Computed values

When unstrained CsCoCl3 (P63/mmc) is measured, the volume is 27.09 Å³/atom (diffraction). We ran MACE-MPA-0 (machine-learned potential) on cesium cobalt trichloride [P6₃/mmc] (biaxially strained by +2.25% in the (0001) plane) and found that its volume is 29.5 Å³ per atom.

When TaTcIrAl [P-43m] is calculated with DFT-PBEsol, the volume is 14.7 Å³ per atom.

When zirconium ditelluride [P6₃mc] is calculated with rev-vdW-DF2, the volume is 30.4 Å³ per atom.

When RuAuNi₄Si₆ [Pmm2] is calculated with OFR2, the volume is 12.4 Å³ per atom.

When Ba2MnCrO6 [Fm-3m] (at 10 GPa) is calculated with PET-OMat-S (machine-learned potential), the volume is 11.8 Å³ per atom.

When H4NiO2F2 [C2/m] is calculated with r2SCAN+rVV10, the volume is 7.7 Å³ per atom.

When Ti₅Se₄ [I4/m] is calculated with DFT-r2SCAN, the volume is 18.2 Å³ per atom.

When Tl₂HfBr₅I [I4mm] is calculated with r2SCAN+rVV10, the volume is 33.2 Å³ per atom.

We ran PET-OMAD-S (machine-learned potential) on Mn₅CoNi [R3m] (biaxially strained by +2% in the (0001) plane) and found that its volume is 10.5 Å³ per atom.

When Ta₄SnC₂As [P-6m2] (biaxially strained by +0.8% in the (0001) plane) is calculated with DFT-r2SCAN, the volume is 15.1 Å³ per atom.

When CuSi [P6₃/mmc] is calculated with DFT-PBEsol, the volume is 16.6 Å³ per atom.

When Hf4VCrN4 [Cm] is calculated with DFT-HSE06, the volume is 12.2 Å³ per atom.